DFT results

AgGaSi5 (P4/mmm, #123)
functional: rev-vdW-DF2
remark: doubtful: it includes the strain energy of another functional's geometry
energy of formation: 0.46 eV/atom

Al4Ga3InP8 (R3m, #160)
functional: DD-RSH-CAM
calculated smallest direct gap: 2.348 eV

orthorhombic MgSiN2 (Pna21)
functional: PET-OMAD-S (machine-learned potential)
volume: 10.7 Å³/atom

Ca5Mg (P-62m)
functional: MACE-MPA-0 (machine-learned potential)
volume: 38.4 Å³/atom

GeSi2Sn (Fmm2, #42), [001] axis strained by +1.5%, remaining dimensions unchanged
functional: GFN1-xTB (tight binding)
energy relative to the unstrained cell: 1.693 meV/atom
uniaxial stress, positive in tension: 1.391 GPa

AlInP2 (P-4m2, #115)
functional: r²SCAN
volume: 23.0 Å³/atom

AlS2Se2W (Cmmm, #65)
functional: SOGGA
energy of formation: -0.44 eV/atom

BaCa3Te4 (Cmmm)
functional: DSH
calculated band gap: 2.72 eV

Ta4ZrNbW2Co4 (Amm2), +0.75% biaxial strain in the (001) plane
functional: PBEsol
lowest optical phonon at the zone centre (negative if imaginary): 83.80 cm⁻¹

Ga3AlP3N (R3m)
functional: PET-OMat-S (machine-learned potential)
energy of formation: -0.39 eV/atom

Hf4SSe7 (Cm, #8)
functional: r2SCAN+rVV10
volume: 25.2 Å³/atom

BaLu2O4 (Cmcm, #63)
functional: r2SCAN+rVV10
remark: doubtful: it includes the strain energy of another functional's geometry
energy of formation: -3.61 eV/atom

Pt3Au2 (R-3m)
functional: BEEF-vdW
density of states within about 0.2 eV of the Fermi level: 1.064 states/eV per atom

Mg3O8Si2Zn (P-3m1, #164)
functional: r2SCAN+rVV10
remark: doubtful
hole mass (harmonic mean over directions): 1.906 m_e

SiBr4 (I-42m), at 4 GPa
functional: HSE06+D3
volume: 27.1 Å³/atom
experiment: SiBr4 (P21/c) at ambient pressure: volume 33.91 Å³/atom (147 K, diffraction)

In2STe (R3m, #160)
functional: LDA
energy of formation: -0.38 eV/atom